Calculated properties

At the PET-OMat-S (machine-learned potential) level, NaCuGa2Te4 (I-42m) shows a volume of 31.6 Å³/atom.

According to DFT-r2SCAN, Cu2AsCl (P3m1) (at 1.5 gigapascals) has a volume of 16.8 Å³/atom.

According to PET-MAD-S 1.6 (machine-learned potential), HfZr4N5 (I4/mmm) ((001)-plane biaxial strain: +1.2%) has a volume of 12.3 Å³/atom.

At the DFT-PBEsol level, Tl4CdHgS4 (P2/m) shows a volume of 26.6 Å³/atom.

At the DFT-PBEsol level, Mn3NbAg8 (P3m1) (at 10 gigapascals) shows a volume of 16.2 Å³/atom.

According to DFT-r2SCAN, UCo4Sn (F-43m) (uniaxial strain ∥ [111]: +0.5%) has a volume of 13.6 Å³/atom.

According to DFT-PBEsol, Ba3ZrTi2O9 (Pmm2) (at 3 gigapascals) has a volume of 13.1 Å³/atom.

According to DFT-HSE06, URhGa5 (P4/mmm) has a volume of 17.8 Å³/atom.

Experiment gives C14H24Si2 (C2/m) a volume of 10.27 Å³/atom (173 K, diffraction). According to rVV10, C14H24Si2 (C2/m) has a volume of 9.5 Å³/atom.

According to DFT-r2SCAN, Ru2Ge (P6_3/mmc) (remark: doubtful) has a volume of 14.0 Å³/atom.

According to DFT-PBEsol, V7Ru (I4/mmm) (-1.5% uniaxial strain along [001]) has a volume of 12.8 Å³/atom.

According to OFR2, K2AlF6 (P-3m1) (at 15 gigapascals) has a volume of 10.8 Å³/atom.

At the LAK level, ScAl5B2N8 (P3m1) shows a volume of 9.9 Å³/atom.

According to MACE-MPA-0 (machine-learned potential), Ba2SnO2S2 (P2_1/m) has a volume of 24.6 Å³/atom.

At the GFN1-xTB (tight binding) level, Ga7AlN8 (Cm) (at 4 GPa) shows a volume of 12.4 Å³/atom.

At the r2SCAN+D3(BJ) level, B2S2O9 (C2) (+1.5% biaxial strain in the (001) plane) shows a volume of 10.7 Å³/atom.

Experiment gives unstrained BaCu4As2 (R-3m) a volume of 18.09 Å³/atom (diffraction). According to DFT-PBEsol, BaCu4As2 (R-3m) (-1.6% biaxial strain in the (0001) plane) has a volume of 17.0 Å³/atom.

Experimentally, CoIn2 (Fddd) at ambient pressure has a volume of 18.46 Å³/atom (diffraction). According to DFT-PBEsol, CoIn2 (Fddd) (at 7.5 gigapascals) has a volume of 16.6 Å³/atom.

At the DFT-r2SCAN level, TiAu4 (Pnma) shows a volume of 17.0 Å³/atom.

According to DFT-PBEsol, Ni4Te3SO4 (I4mm) (NSP calculation) has a volume of 16.3 Å³/atom.

According to DFT-PBEsol, Rh4NiCu (P3m1) (-0.8% uniaxial strain along [0001]) has a volume of 12.8 Å³/atom.

Experimentally, unstrained Sc2GeO5 (C2/c) has a volume of 12.69 Å³/atom (diffraction). According to SG4, Sc2GeO5 (C2/c) (uniaxial strain ∥ [010]: -2%) has a volume of 12.5 Å³/atom.

According to DFT-r2SCAN, Ti3HfCN3 (P4/mmm) (uniaxial strain ∥ [110]: +4.5%) has a volume of 10.5 Å³/atom.

At the PET-OMat-S (machine-learned potential) level, CaAl2As2 (R-3m) shows a volume of 23.7 Å³/atom.

In the lab, HgS (F-43m) shows a volume of 25.05 Å³/atom (diffraction). At the vdW-DF3-opt1 level, HgS (P6_3/mmc) shows a volume of 21.3 Å³/atom.

According to DFT-r2SCAN, BeHgZn3Se5 (C2) (Imm2 order with 20% unlike pairs) has a volume of 22.8 Å³/atom.

According to PET-MAD-S 1.6 (machine-learned potential), Hf2ZrCo (Cmc21) (-0.8% uniaxial strain along [100]) has a volume of 19.3 Å³/atom.

According to PET-OMat-S (machine-learned potential), Zn5Ir6Al (Immm) has a volume of 13.9 Å³/atom.

At the rev-vdW-DF2 level, In3B3N4As2 (Amm2) shows a volume of 16.7 Å³/atom.

At the DFT-PBEsol level, V2AlB2 (Cmmm) shows a volume of 10.1 Å³/atom.

According to DFT-PBEsol, Ba2ScAuS6 (Fm-3m) has a volume of 23.1 Å³/atom.

At the CHGNet 0.3.0 (machine-learned potential) level, Mg4HgPbSe4Te2 (Cm) shows a volume of 31.2 Å³/atom.